Simulation summary

PBE+D3(BJ) predicts that tetragonal NaBiS₂ (I4₁/amd) has an energy difference ΔE with respect to the P4/mmm phase of -66.78 meV per atom.
GGA-PBEsol predicts that HgMgSeTe (R3m) (+2.25% shear strain between [11-20] and [0001]) has a strain energy of 0.535 meV per atom and a shear stress σs of 0.252 GPa.
GGA-PBE gives hexagonal ordered CrP₀.₅As₀.₅ (P-6m2) (external pressure of 4.5 GPa) a calculated energy band gap of 0.00 eV.
PBE+D3(BJ) gives hexagonal In₂SbI (P6₃mc) (-1% isotropic strain within the (0001) plane) (remark: without LO-TO splitting) a highest optical phonon frequency at Γ of 185 1/cm.
PET-MAD-S 1.6 (machine-learned potential) gives rhombohedral NaPSeTe (R3m) a V/N of 24.3 Å³/atom.
GGA-PBE predicts that ZnSiN2 (P3m1) has a lowest optical phonon frequency at Γ (imaginary shown as negative) of 164.9 1/cm.
r²SCAN gives vacancy-ordered double perovskite Cs₂SnBr₆ a V/N of 36.8 Å³/atom.
MACE-MPA-0 (machine-learned potential) predicts that trigonal Ge₃S₂Se (P-3m1) has a V/N of 21.1 Å³/atom.
SevenNet-l3i5 (machine-learned potential) predicts that trigonal ScAl₄BN₆ (P3m1) (external pressure of 1.5 GPa) has a V/N of 10.5 Å³/atom.
MACE-MPA-0 (machine-learned potential) gives orthorhombic Fe₃Ni₃Si₂ (Pmmm) (-1% isotropic strain within the (100) plane) a strain energy of 0.828 meV per atom and an average in-plane stress (σxx + σyy)/2 (tensile > 0) of -1.195 GPa.
HSE06@PBE gives a 2D sheet of PdPtSe₂S₂ a calculated energy band gap of 2.09 eV.
HSE06@PBE predicts that InGa3Te2Se2 (P3m1) (-2.4% biaxial strain in the (0001) plane) has a calculated energy band gap of 1.18 eV.
PBEsol+D3(BJ) gives Cu2In3 (C2/m) (remark: doubtful: it includes the strain energy of another functional's geometry) a formation enthalpy of 0.16 eV per atom.
r2SCAN+rVV10 gives a 2D sheet of SnMgO₂ an electron affinity χ of 2.83 eV.
PET-MAD-S 1.6 (machine-learned potential) gives tetragonal ordered Sn₀.₅Ge₀.₂₅Si₀.₂₅ (P-4m2) (remark: without LO-TO splitting) a highest optical phonon frequency at Γ of 324 1/cm.
GGA-PBE gives trigonal AgTlSe₂ (P3m1) a formation enthalpy of -0.16 eV per atom.
PBE+D3(BJ) gives orthorhombic ordered Sb₂Se₁.₅S₁.₅ (Pmn2₁) (-0.8% isotropic strain within the (010) plane) a unit-cell edge length a of 3.885 angstrom, a lattice parameter b of 11.57 angstrom, a length of lattice vector c of 11.05 angstrom, a calculated density of 5.484 g cm⁻³, a mean nearest-neighbour distance of 2.603 angstrom and a minimum first-shell distance around Se of 2.642 angstrom.
Experimentally, SiO2 (P6222) has a volume of 13.23 Å³/atom (diffraction). optB88-vdW predicts that SiO2 (P6222) has a V/N of 14.0 Å³/atom.
Experimentally, ZnIn2Se4 (I-4) has a volume of 26.60 Å³/atom (diffraction). PBE+D3(BJ) predicts that defect chalcopyrite ZnIn₂Se₄ has a V/N of 26.6 Å³/atom.
GGA-PBE predicts that cubic FeCo₃ (Pm-3m) has a total magnetic moment per atom of 1.86 μB/atom.
GGA-PBE gives monoclinic FeWSn₂ (P2₁) a total magnetic moment per atom of 0.52 μB/atom.
MACE-MPA-0 (machine-learned potential) gives monoclinic ordered Ge₀.₂₅Si₀.₇₅ (C2/m) (under uniaxial strain of +0.75% in the [100] direction) a V/N of 21.2 Å³/atom.
LDA gives a sheet of InI (-0.5% uniaxial strain in its plane, at right angles to a shortest lattice vector) an electron affinity χ of 3.02 eV.
LDA predicts that hexagonal TaWS₂Se₂ (P-6m2) has an average DOS within approximately ±0.2 eV of the Fermi level of 0.460 states/eV per atom.
GGA-PBEsol predicts that rhombohedral ScGaIn₂O₆ (R3) (+3.6% [11-20]/[0001] shear strain) has a mean nearest-neighbour distance of 2.026 angstrom, a minimum first-shell distance around Ga of 1.958 angstrom and a longest Ga bond length in the first coordination shell of 2.136 angstrom.
In experiments on unstrained MnSnO3 (R-3), the volume is 12.02 Å³/atom (diffraction). rigid-ion Morse (force field) gives ilmenite-type MnSnO₃ (-2.25% isotropic strain within the (0001) plane) a V/N of 11.8 Å³/atom.
GGA-PBEsol gives tetragonal InSe (I4/mcm) a V/N of 26.5 Å³/atom.
GGA-PBEsol gives monoclinic MgCd₂ZnO₄ (Pm) a harmonic mean of the directional hole effective masses of 0.365 m₀.
GGA-PBE gives rhombohedral In₃Ga₃WO₁₂ (R3) a V/N of 11.8 Å³/atom.
SCAN gives HfSnTe4 (Imma) (remark: doubtful: it includes the strain energy of another functional's geometry) a formation enthalpy of -0.43 eV per atom.
GGA-PBEsol gives W2Ni2CS (Pmn21) an average DOS within approximately ±0.4 eV of the Fermi level of 0.550 states/eV per atom.
LDA gives hexagonal Nb₂MnCo₃ (P6₃/mmc) (remark: doubtful: the smearing may have much effect on the result) an average DOS within approximately ±0.4 eV of the Fermi level of 1.358 states/eV per atom and a highest spin magnetic moment among all atomic sites of 0.000 μB.